Computed values

Task: estimate the HSE06 result for Ta2VO6 (P42/mnm) (+2% biaxial strain in (100), no Poisson relaxation) (remark: not the ground state).
Answer: largest atomic spin magnetic moment 2.587 μB

Q: What does LDA give for WSe2 (P-6m2)?
A: The harmonic mean of the directional hole effective masses is 0.985 m₀.
Experiment gives WSe2 (1H monolayer, P63/mmc) a hole mass of 0.42 m_e (monolayer, doped, scanning SET compressibility).

Q: What does HSE06 give for PtRhNiAl3 (P4mm) (+1.2% uniaxial deformation along [110])?
A: The mean density of states in a window of roughly ±0.2 eV centred on EF is 0.245 states/eV per atom, the strain energy per atom is 1.277 meV per atom and the uniaxial stress (tension positive) is 2.492 GPa.

Task: estimate the MS1 result for Cd3PbS4 (Pm-3m).
Answer: E_f -0.44 eV per atom

Q: What does PET-MAD-S 1.6 (machine-learned potential) give for Li4CaBi2 (R-3m)?
A: The softest optical mode frequency at q = 0 (negative if unstable) is 48.49 1/cm.

Task: estimate the EAM (force field) result for fcc Ti.
Answer: V/N 17.9 Å³/atom
When Ti (P63/mmc) is measured, the volume is 17.66 Å³/atom (diffraction).

Task: estimate the LDA result for TiSHCl (R3m).
Answer: electron effective mass m* 1.52 m₀

Task: estimate the HSE06 result for Li2Ti7Nb6O30 (P3).
Answer: calculated VBM–CBM gap 3.94 eV

Task: estimate the optB86b-vdW result for Co3Al3Si (R-3m) (remark: doubtful: it includes the strain energy of another functional's geometry).
Answer: E_f -0.49 eV per atom

Q: What does PBEsol give for Pb3CdSeTe3 (Cm) (under biaxial strain of +1% in the (001) plane)?
A: The electron effective mass m* is 0.16 m₀.

Q: What does PBEsol give for HMnOI (Pmc21) (under biaxial strain of -3% in the (010) plane)?
A: The harmonic mean of the directional hole effective masses is 0.500 m₀, the largest atomic spin magnetic moment is 4.346 μB, the strain energy per atom is 7.902 meV per atom and the average in-plane stress (tensile positive) is -2.660 GPa.

Q: What does HSE06 give for HfNi6Ge6 (P6/mmm)?
A: The mean density of states in a window of roughly ±0.4 eV centred on EF is 0.394 states/eV per atom.

Task: estimate the r²SCAN+D3(BJ) result for ordered WS1.5Se0.5 (R3m).
Answer: V/N 18.6 Å³/atom

Task: estimate the SCAN+rVV10 result for FeCo3Ni3 (I4mm).
Answer: net spin moment 1.46 μ_B/atom

Task: estimate the GFN1-xTB (tight binding) result for Al2B5N4P3 (R3m).
Answer: mean density of states in a window of roughly ±0.4 eV centred on EF 0.091 states/eV per atom

Task: estimate the MACE-MPA-0 (machine-learned potential) result for SrMg2P2O8 (P-3).
Answer: softest optical mode frequency at q = 0 (negative if unstable) 84.21 1/cm

Task: estimate the r2SCAN result for Fe5CoRh2 (I4/mmm) (under biaxial strain of -2.25% in the (001) plane).
Answer: V/N 12.3 Å³/atom

Task: estimate the TM result for Mg2Pt9Ir (P4/mmm).
Answer: calculated VBM–CBM gap 0.00 eV

Q: What does PET-OMat-S (machine-learned potential) give for Mg5Sn3 (P4/mmm)?
A: The B0 is 42 GPa.

Q: What does PBEsol give for NaBaCoH6 (F-43m)?
A: The E_f is -0.43 eV per atom.

Task: estimate the r²SCAN+D3(BJ) result for InGa7Se7S (P3m1) (P = 3 GPa).
Answer: a-axis lattice constant 3.704 Å, lattice parameter c 30.84 Å, calculated density 5.384 g/cm3, average nearest-neighbor distance 2.430 Å, min. Ga–1NN distance 2.356 Å and largest Ga–ligand distance in the first coordination shell 2.573 Å

Q: What does PET-MAD-S 1.6 (machine-learned potential) give for Nb4CdGaC2 (P-6m2)?
A: The elastic modulus C44 is 95.49 GPa, the VRH Poisson's ratio is 0.276, the polycrystalline P-wave velocity is 6.027 km s⁻¹, the transverse sound velocity vt of the polycrystalline aggregate is 3.352 km s⁻¹ and the Debye temperature from elastic constants is 449.7 K.

Q: What does PBEsol+D3(BJ) give for CdHgSSe (P3m1) (-2.4% biaxial strain in (0001), no Poisson relaxation)?
A: The strain energy per atom is 12.88 meV per atom and the average in-plane stress (tensile positive) is -3.400 GPa.

Task: estimate the PBEsol result for V3GaC (Cmcm) (P = 1.5 GPa).
Answer: mean density of states in a window of roughly ±0.2 eV centred on EF 0.611 states/eV per atom

Q: What does HSEsol give for WRuCoAl (Pmmm) (remark: without LO-TO splitting)?
A: The highest optical phonon frequency at Γ is 362 1/cm.

Task: estimate the PBEsol result for Fe3Ni2 (P-3m1).
Answer: E_f 0.35 eV per atom

Q: What does r2SCAN give for TaCrFe4 (P-3m1) (lattice fixed to that of TaMoFe4)?
A: The average nearest-neighbor distance is 2.517 Å and the ⟨dNN⟩ (Cr site, 16-fold coordination) is 2.849 Å.

Q: What does PBEsol give for CuGaCl3Br (P1) (remark: doubtful)?
A: The average nearest-neighbor distance is 2.240 Å.

Q: What does HSE06+BSE give for PbS (Cmcm)?
A: The median photon energy of the optical transitions is 3.222 eV.

Q: What does TASK give for Ca2Pt2Pd2P3 (I-4m2)?
A: The mean density of states in a window of roughly ±0.2 eV centred on EF is 0.335 states/eV per atom.

Q: What does WC give for Rb3KZn2Pb2 (Pm) (remark: doubtful: the gap is so narrow that the bands may be inverted)?
A: The electron effective mass m* is 0.14 m₀.

Q: What does r²SCAN+D3(BJ) give for C5H5Cl3Ti (P21/m) (at 1.5 GPa)?
A: The a-axis lattice constant is 6.226 Å, the lattice parameter b is 10.13 Å, the lattice parameter c is 6.334 Å, the calculated density is 2.039 g/cm3, the average nearest-neighbor distance is 1.405 Å and the min. Ti–1NN distance is 2.220 Å.
Measurements on C5H5Cl3Ti (P21/m) find a = 6.589, b = 10.395, c = 6.69 Å (296 K, X-ray diffraction, on the paper's own axes).